Computed values

- Pt<sub>5</sub>Se<sub>6</sub>Te<sub>4</sub> (P-3m1), As<sub>Te</sub> defect (site 2 of 2), 1 in every 12 substituted: LDA DOS near E<sub>F</sub> (about ±0.4 eV) 0.358 states/eV per atom
- Au<sub>3</sub>BiSr<sub>4</sub> (I4/mmm): HSE DOS near E<sub>F</sub> (about ±0.4 eV) 0.430 states/eV per atom
- MgLaAg2 (P63/mmc), (10-10) surface, 12.5 Å film: r²SCAN DOS near E<sub>F</sub> (about ±0.2 eV) 0.831 states/eV per atom
- In2GaAlN4 (Amm2, orthorhombic), neutral aluminum-site vacancy (VAl), 32-atom cell, from the pure elements: HSE (remark: doubtful: it includes the strain energy of another functional's geometry) E<sub>f</sub> 8.7 eV
- MoNNb (P4/nmm): GGA-PBEsol DOS near E<sub>F</sub> (about ±0.2 eV) 0.297 states/eV per atom
- lithium chloride (LiCl) (P4<sub>2</sub>/mnm), (101) slab, slab thickness = 10.1 Å: HSE theoretical smallest valence-to-conduction band gap at the same k-point 6.954 eV [experimental value: bulk LiCl (Fm-3m): band gap 9.4 eV]
- L12 Pt3Sn (Pm-3m), (311) surface, 7.2 Å film: vdW-DF2 WF 5.3 eV
- Pd<sub>2</sub>SbZr(10-10) surface (P6<sub>3</sub>/mmc), slab thickness = 3.8 Å: PET-MAD-S 1.6 (machine-learned potential) (remark: doubtful) E<sub>surf</sub> 1.7 J/m2
- Cd<sub>5</sub>Mg<sub>3</sub>S<sub>8</sub> (R3m), Vac<sub>Mg</sub>[0] defect (site 2 of 3), 48-atom host supercell, chemical potentials taken from the elemental phases: r2SCAN+rVV10 (remark: doubtful: it includes the strain energy of another functional's geometry) E<sub>f</sub> 6.5 eV
- SnV<sub>4</sub>W<sub>4</sub> (Imm2): MS0 DOS near E<sub>F</sub> (about ±0.4 eV) 0.885 states/eV per atom
- CaCoNiSi<sub>2</sub>(100) surface (I-4m2), slab thickness = 3.9 Å: r2SCAN+rVV10 (remark: doubtful) DOS near E<sub>F</sub> (about ±0.2 eV) 0.635 states/eV per atom
- CuGePS (R3m): PET-MAD-S 1.6 (machine-learned potential) volume 19 A^3/atom
- BiHfTi (Pnma): GGA-PBEsol DOS near E<sub>F</sub> (about ±0.4 eV) 0.813 states/eV per atom
- AgRuTi<sub>4</sub>(110) surface (P4/mmm), slab thickness = 8.5 Å: GGA-PBEsol theoretical bandgap 0.0 eV
- Ti4AuAsN2 (P-6m2), (11-20) surface, 6.1 Å film: r²SCAN DOS near E<sub>F</sub> (about ±0.2 eV) 0.552 states/eV per atom
- Sc3SnN2 (P63/mmc), P substituting for N, 1 in 12: SG4 DOS near E<sub>F</sub> (about ±0.4 eV) 0.264 states/eV per atom